Simulation summary

barium indium niobate in P4/mmm was studied in PBE+rVV10L (remark: doubtful: the gap is so narrow that the bands may be crossed or inverted), where its theoretical energy gap equals 0.11 eV.

Within DFT-r2SCAN, a 2D form of cobalt(II) chloride is found to have an ionization energy of 6.97 eV.

Experimentally, unstrained In0.75Ga0.25As (alloy, F-43m) has a band gap of 0.57 eV (12 K, band-to-band photoluminescence peak). Within DFT-HSE06, In3GaAs4 in R3m (+1.6% biaxial strain in the (0001) plane, other dimensions held) is found to have a theoretical direct gap Eg,dir of 0.239 eV.

Experimentally, Si (Fd-3m) has a shear modulus of 64.1 GPa, a Young's modulus of 179 GPa, a C11 of 165.8 GPa (diamond cubic, single crystal, 298 K, p-type, 410 ohm cm), a C12 of 64 GPa (cubic, single crystal, 298 K, adiabatic), a C44 of 80 GPa (cubic) and a Poisson's ratio of 0.22 (polycrystal, polysilicon). Within GFN1-xTB (tight binding), diamond cubic silicon in Fd-3m is found to have a Voigt–Reuss–Hill shear modulus of 47.10 GPa, a Young's modulus (Voigt–Reuss–Hill average) of 119.0 GPa, a C11 of 129.4 GPa, a C12 of 61.32 GPa, a C44 of 58.53 GPa and a νH of 0.264.

Within r2SCAN+D3(BJ), InGa3Se4 in P3m1 is found to have a volume per atom of 25.6 Å³ per atom.

Within DFT-PBEsol, a 2D form of AlCoP2S6 (remark: doubtful) is found to have a theoretical energy gap of 1.04 eV.

Within DFT-PBEsol, HfNbO4 in R-3m (-3% equibiaxial strain in (0001)) is found to have a volume per atom of 10.1 Å³ per atom.

YSc2GaN4 in I4/mmm was studied in DFT-PBEsol, where its E_form equals -1.45 eV per atom.

TiWCN in R3m was studied in PET-MAD-S 1.6 (machine-learned potential), where its lowest Γ-point phonon frequency excluding acoustic modes (imaginary reported as negative) equals 166.6 cm^-1.

Within MS2, a 2D form of In6Se5S (biaxial strain ε∥ = -1%) is found to have an electron band mass of 0.21 m₀.

Within DFT-PBEsol, ordered GeS0.5Se1.5 in C2 is found to have an E_form of -0.25 eV per atom.

Within DFT-PBE, In4PN3 in P-43m is found to have a volume per atom of 18.4 Å³ per atom.

A 2D form of molybdenum diselenide (+1.2% in-plane uniaxial strain perpendicular to the shortest lattice vector) was studied in DFT-PBEsol, where its electron affinity (EA) equals 3.86 eV.

In3Ga2AlSb6 in C222 was studied in HSE06+D3(BJ)-ATM, where its theoretical energy gap equals 0.66 eV.

Within MACE-MPA-0 (machine-learned potential), GaZn2 in I4/mmm is found to have a volume per atom of 16.5 Å³ per atom.

In experiments on YTaO4 (phase not stated), the optical gap is 5.2 eV (luminescence excitation spectrum). Within DFT-HSE06, YTaO4 in P-4m2 is found to have a theoretical energy gap of 3.93 eV.

LiLaSn2O6 in Fm-3m was studied in WC, where its theoretical energy gap equals 1.30 eV.

Within GW (G0W0 from PBE), YAl2GaO6 in R3 is found to have a theoretical energy gap of 6.25 eV.

ordered Ti0.5Zr0.5S2 in P3m1 (-0.75% uniaxial strain parallel to [11-20]) was studied in WC (remark: doubtful: the gap is so narrow that the bands may be inverted), where its electron band mass equals 0.94 m₀.

Within DFT-PBE, Li2MgI4 in P-42m is found to have an electron band mass of 0.33 m₀.

Within DFT-PBE, Pb4Nb2O9 in P-3m1 is found to have a volume per atom of 16.4 Å³ per atom.

Within PBE+D3(BJ), AuBiH4 in Cmmm is found to have a N(E) within ~0.2 eV of EF of 0.248 states/eV per atom.

Within HSEsol, BaSrRuPbO6 in I-4 is found to have a theoretical energy gap of 0.00 eV.

Au2AgInSn4 in P2/m (at the lattice parameters of Au2CuInSn4) was studied in DFT-PBEsol, where its N(E) within ~0.2 eV of EF equals 0.411 states/eV per atom.

Within DFT-PBEsol, zinc-blende Sn0.5Ge0.5 is found to have an E_form of 0.03 eV per atom.

Within PET-OMAD-S+D3(BJ) (machine-learned potential), MoCrO3S3 in Pm (P = 1.5 GPa) is found to have a volume per atom of 17.4 Å³ per atom.

Within DFT-PBE, pyrite-type HAlO2 (+1.6% uniaxial strain parallel to [001]) is found to have a harmonic mean of the directional hole effective masses of 1.093 m₀.

Within DFT-PBE, Ru2PtIrSi4 in Pm is found to have an average nearest-neighbor distance at the 6-coordinate Ir site of 2.472 Å.

Within DFT (LDA), ordered In0.2Ga0.8N in Imm2 is found to have a harmonic mean of the directional hole effective masses of 0.338 m₀.

ordered InAs0.5Sb0.5 in P-4m2 was studied in DFT-r2SCAN, where its lowest Γ-point phonon frequency excluding acoustic modes (imaginary reported as negative) equals 36.56 cm^-1.

Within DFT-r2SCAN, TaVC in P-3m1 is found to have an E_form of -0.60 eV per atom.

Within rev-vdW-DF2, ordered W0.5Mo0.5Te2 in P-6m2 (+0.5% equibiaxial strain in (0001)) is found to have a strain energy Es of 0.549 meV per atom and a half-trace of the in-plane stress tensor (compression negative) of 0.746 GPa.